Formula  Symmetry  Case  Method  Enthalpy of formation [eV/atom]  measured
BiTeI  P63mc, No. 186  -  r2SCAN+D3  -0.41  BiTeI (P3m1): formation enthalpy -82.58 kJ/mol (298 K, EMF data of Aliev and Babanly 2008)
LaIr4B  P6/mmm, No. 191  spin-restricted  r2SCAN  -0.54  -
ScHfNb2CN3  P3m1, No. 156  -  r2SCAN  -1.58  -
Ba3CoN3  P63/m  -  PBEsol  -0.56  -
IrSe2Br  P21/c, No. 14  -  r2SCAN+D4  -0.43  -
KF3  Im-3, No. 204  spin-restricted  PBE  -1.16  -
defect chalcopyrite ZnGa2S4  I-4, No. 82  -  r2SCANh  -0.93  -
K3P  P63/mmc, No. 194  -  PBE  -0.23  -
Ba2YbReO6  Fm-3m, No. 225  -  r2SCAN  -2.85  -
RbGeCl3  P21/m, No. 11  -  PBE  -1.37  -
InSnTe  P4/nmm  -  r2SCAN+rVV10  -0.10  -
RbNaZrF6  P4/nmm, No. 129  -  r2SCAN  -3.65  -
Ti2MoB4  Pmmn  -  r2SCAN  -0.89  -
Lu5Os7Ge6  Amm2  -  r2SCAN  -0.43  -
BaLu2S4  Pnma, No. 62  -  HSE06  -2.34  -
CsSc2F7  P4/mmm, No. 123  -  r2SCAN  -4.04  -
wurtzite MgS  P63mc, No. 186  -  r2SCAN+rVV10  -1.65  MgS (Fm-3m): formation enthalpy -1.8 eV/atom (298 K)
CsBa2LaS4  Cmmm, No. 65  -  r2SCAN+rVV10  -2.31  -
Sr3Fe3O8  Pmmm, No. 47  -  r2SCAN  -2.32  -
Fe2(NH2)F5  C2, No. 5  -  r2SCAN+U  -1.87  -
K2Ag3InTe4  P42/nnm  -  HSEsol  -0.60  -
BeSbF5  P21, No. 4  -  r2SCAN  -2.89  -
Be2GaAsTe2  P3m1  -  r2SCAN+rVV10  -0.44  -
Na2Cd2O3  I41md  -  r2SCAN  -1.33  -